At the PET-OMat-S (machine-learned potential) level, intermetallic PdAu2 (space group Cmcm) shows an average volume per atom of 17.0 Å³/atom.
At the vdW-DF-cx level, VPtS2Te2 (space group P2/m) shows an average volume per atom of 21.8 Å³/atom.
According to HSE06, beryllium copper scandium telluride (Be2CuScTe4) (space group C2) has an average volume per atom of 26.4 Å³/atom.
According to r2SCAN, scandium cobalt arsenide (Sc2CoAs) (space group Amm2) (+1.2% biaxial strain parallel to (010)) has an average volume per atom of 17.5 Å³/atom.
According to PBEsol, Sn2Sb2Te3S2 (space group Cm) has an average volume per atom of 29.4 Å³/atom.
At the HSE06 level, intermetallic Zr2NbMo3 (space group R-3m) shows an average volume per atom of 18.5 Å³/atom.
At the PBEsol level, molybdenum tungsten antimonide (MoWSb3) (space group Cm) (at p = 1 GPa) shows an average volume per atom of 20.6 Å³/atom.
At the PBEsol level, silver cobalt tin antimonide (Ag7Co2Sn2Sb) (space group P-3m1) (at p = 12 GPa) shows an average volume per atom of 15.5 Å³/atom.
According to PBEsol, In4Al3NAs6 (space group R3m) has an average volume per atom of 24.0 Å³/atom.
At the PET-OMat-S (machine-learned potential) level, Ag3LaGa2O6 (space group C2/m) (-1% uniaxial strain along [100]) shows an average volume per atom of 14.4 Å³/atom.
According to PBEsol, cesium iron iodide (CsFeI3) (space group P63/mmc) (spin-unpolarized) has an average volume per atom of 34.2 Å³/atom.
At the rVV10 level, C8H7BrO2Ru (space group P-1) (at p = 4 GPa) shows an average volume per atom of 9.9 Å³/atom. Experiment gives C8H7BrO2Ru (P-1) at ambient pressure a volume of 12.71 Å³/atom (298 K, diffraction).
At the PET-MAD-S 1.6 (machine-learned potential) level, beryllium copper zirconium sulfide (BeCu2ZrS4) (space group Fmm2) shows an average volume per atom of 18.3 Å³/atom.
According to LDA, yttrium iridium silicide (YIr3Si2) (space group P6/mmm) has an average volume per atom of 15.8 Å³/atom.
According to r2SCAN, wurtzite aluminum antimonide has an average volume per atom of 29.6 Å³/atom. Measurements on AlSb (F-43m) find a volume of 28.86 Å³/atom (diffraction).
At the HSE06 level, MgSb2O6 (space group P-31m) shows an average volume per atom of 11.7 Å³/atom. When MgSb2O6 (P42/mnm) is measured, the volume is 10.97 Å³/atom (diffraction).
At the PET-OMat-S (machine-learned potential) level, Co4In3Ge (space group P4/mmm) (at 10 GPa) shows an average volume per atom of 13.6 Å³/atom.
According to PET-OMat-S (machine-learned potential), gadolinium cobalt germanide (GdCoGe3) (space group Pmn21) has an average volume per atom of 18.5 Å³/atom.
According to PBEsol, CoNiGa2 (space group Pm) has an average volume per atom of 12.2 Å³/atom.
At the r2SCAN level, Mn3Si (space group P63/mmc) (spins parallel) (remark: doubtful) shows an average volume per atom of 13.0 Å³/atom. Experiment gives Mn3Si (Fm-3m) a volume of 11.67 Å³/atom (diffraction).
According to PBEsol, intermetallic FePd7 (space group Fm-3m) (+2.25% biaxial strain parallel to (110)) has an average volume per atom of 14.7 Å³/atom.
At the PBEsol level, iron distannide (space group Fddd) shows an average volume per atom of 18.3 Å³/atom. In experiments on FeSn2 (I4/mcm), the volume is 18.92 Å³/atom (295 K, diffraction).
According to PBEsol, Pd7Ge2Si2 (space group P3m1) has an average volume per atom of 15.4 Å³/atom.
According to r2SCAN, yttrium lutetium antimonide (YLuSb) (space group P4/nmm) has an average volume per atom of 27.2 Å³/atom.